| formula | space group | method | bulk modulus [GPa] | lab value |
|---|---|---|---|---|
| TaTi₃Ba₄O₁₂ | #123 | r2SCAN | 179 | - |
| CaCo2P2 | I4/mmm | r2SCAN | 99 | - |
| K2CaSc2Te5 | R3m | r2SCAN | 32 | - |
| VSiO₃ | #148 | r²SCAN+U | 228 | - |
| Ti₂BaSb₂ | #139 | r2SCAN | 44 | - |
| ZnIrRh₂MgY | #156 | r2SCAN | 145 | - |
| AlBe₂LiO₄ | #82 | r2SCAN | 173 | - |
| Cu₆Si₈CO₂₂F₄ | #2 | r²SCAN+U+rVV10 | 46 | - |
| Tc₂MoMn₂F₁₅ | #9 | r²SCAN+U | 22 | - |
| IrTaSi | #62 | r²SCAN+rVV10 | 284 | - |
| CoSi | #14 | r2SCAN | 243 | CoSi (P213): bulk modulus = 207 GPa |
| Al₂PtMn₄B₄O₁₂ | #121 | r²SCAN+U | 147 | - |
| CoCeB₄ | #65 | r2SCAN | 197 | - |
| Pb₂Sr | #164 | r²SCAN+rVV10 | 35 | - |
| Cu₂ZnMnAs₂O₈ | #51 | r²SCAN+U | 129 | - |
| Cu₂SrS₂ | #141 | r2SCAN | 46 | - |
| FeCdBiSrO₆ | #7 | r²SCAN+U | 154 | - |
| AlFe₂TaC₂ | #194 | r2SCAN | 174 | - |
| Ga₂Sc₃ | #71 | r2SCAN | 75 | - |
| GaPdMn₂ | #139 | r2SCAN | 115 | - |
| In₄Ba₆NOF₂₅ | #6 | r2SCAN | 57 | - |
| KP₃I₄ | #2 | r²SCAN+rVV10 | 12 | - |
| RuNiZnO₄ | #91 | r²SCAN+U | 187 | - |
| GaMn₂Ge | #107 | r2SCAN | 63 | - |